Computed values

Mg3Zr (P4/mmm), neutral Zr vacancy, 48-atom cell, Zr-rich by DFT (PBEsol) → formation energy 2.0 eV
In4Al4As3Sb5 (Fmm2), neutral As-on-Al antisite (next to 2 As and 2 Sb), 32-atom cell, from the pure elements by vdW-DF3-opt2 (remark: doubtful: it includes the strain energy of another functional's geometry) → formation energy 1.7 eV
Ni5SiAs (P4/mmm, tetragonal), Ge-on-As substitution (Ge_As), 1 in 4 by DFT (PBEsol) → substitution energy -0.1 eV
V5Tl (Cmmm, orthorhombic) by HISS+SOC → calculated band gap 0.0 eV
SiS2, (010) thin film, about 12 Å thick, with Te for the outermost S by HISS → calculated smallest direct gap 2.937 eV
In2GaTe2Se (Imm2, orthorhombic) by r2SCAN meta-GGA → lattice constant a 4.259 Å, lattice constant b 6.026 Å, lattice constant c 12.67 Å, density 6.469 g/cm³, mean distance to the nearest neighbour 2.946 Å, shortest distance between two atoms 2.880 Å
kesterite Cu2ZnSnS4, Fe-on-Zn substitution (Fe_Zn), 1 in 4 by r2SCAN+rVV10 → substitution energy 0.9 eV
K2AlGaSe4 (C2) by HSE06 hybrid DFT → volume 31 Å³ per atom
ZrS3 (P2_1/m, monoclinic) by r2SCAN+D3(BJ) → lattice constant a 5.136 Å, lattice constant b 3.632 Å, lattice constant c 8.982 Å; vs expt.: a = 5.111, b = 3.618, c = 8.973 Å (powder XRD at room temperature, on the paper's own axes)
CrFe2Rh3 (Cmmm, orthorhombic), (010)-oriented surface, 16.8 Å film by DFT (PBEsol) (remark: doubtful) → work function 4.8 eV
SrPtAl2 (R-3m), (11-20) surface, 6.5 Å film by HSE06 hybrid DFT → calculated band gap 0.0 eV
Ba2AuCu (Amm2, orthorhombic), (010)-oriented surface, 9.1 Å film by DFT (PBEsol) → work function 2.7 eV
ScTiAl6 (P4/mmm, tetragonal), neutral Ti vacancy (V_Ti), 64-atom cell by vdW-DF → density of states within about 0.4 eV of the Fermi level 0.387 states/eV per atom
SbSeCl (P2_1/m, monoclinic), 2D form, 3 layers by EV93 → hole mass (harmonic mean over directions) 1.416 m_e
FrAg3S2 (P-3m1, trigonal) by HSE06 hybrid DFT → onset of strong absorption (10 per μm) 3.613 eV, reflectance at 589 nm 12.26 %, refractive index at 589 nm 2.077, extinction coefficient at 589 nm 0.000, refractive index at 193 nm 1.235, extinction coefficient at 193 nm 1.141
Ti2Ru5Al3 (P2/m) by HSE06 hybrid DFT (remark: doubtful: it includes the strain energy of another functional's geometry) → formation energy -1.0 eV per atom